Simulation summary

## Sc2CF2 in R-3m, +0.75% biaxial strain in the (0001) plane
r2SCAN+D3(BJ) results
remark: without LO-TO splitting
highest Γ-point phonon frequency: 676 cm^-1

## hexagonal AlAgO2 in P63/mmc, no. 194, biaxially strained by -0.75% in the (11-20) plane
GAM results
remark: without LO-TO splitting
highest Γ-point phonon frequency: 743 cm^-1
experiment: unstrained AlAgO2 (3-layer polytype, R-3m): highest zone-centre phonon = 711 cm⁻¹ (powder, Raman)

## trigonal Sn2Si3C4Ge in P3m1, no. 156, +1% [11-20] uniaxial strain, lateral dimensions fixed
PET-MAD-S 1.6 (machine-learned potential) results
remark: without LO-TO splitting
highest Γ-point phonon frequency: 856 cm^-1

## tetragonal Mg2CaH6 in P4/mmm, no. 123
r²SCAN results
remark: without LO-TO splitting
highest Γ-point phonon frequency: 1773 cm^-1

## orthorhombic Ni8V3Nb in Immm, no. 71, biaxially strained by -0.5% in the (001) plane
PBEsol results
remark: without LO-TO splitting
highest Γ-point phonon frequency: 291 cm^-1

## PdPt in C2/m
HSE12s results
remark: without LO-TO splitting
highest Γ-point phonon frequency: 216 cm^-1

## HfCo3B in Pm-3m
LDA results
remark: without LO-TO splitting
highest Γ-point phonon frequency: 733 cm^-1

## cubic CdMg3S4 in P-43m, no. 215
PBEsol results
remark: without LO-TO splitting
highest Γ-point phonon frequency: 340 cm^-1

## tetragonal Zn2WTi3 in P4/mmm, no. 123
PET-MAD-S 1.6 (machine-learned potential) results
remark: without LO-TO splitting
highest Γ-point phonon frequency: 264 cm^-1

## tetragonal MoHf3N4 in I4/mmm, no. 139
PBEsol results
remark: without LO-TO splitting
highest Γ-point phonon frequency: 545 cm^-1

## trigonal AlGa2InAs4 in P3m1, no. 156
HSE06 results
remark: without LO-TO splitting
highest Γ-point phonon frequency: 370 cm^-1

## B2 GaCo
r²SCAN results
remark: without LO-TO splitting
highest Γ-point phonon frequency: 245 cm^-1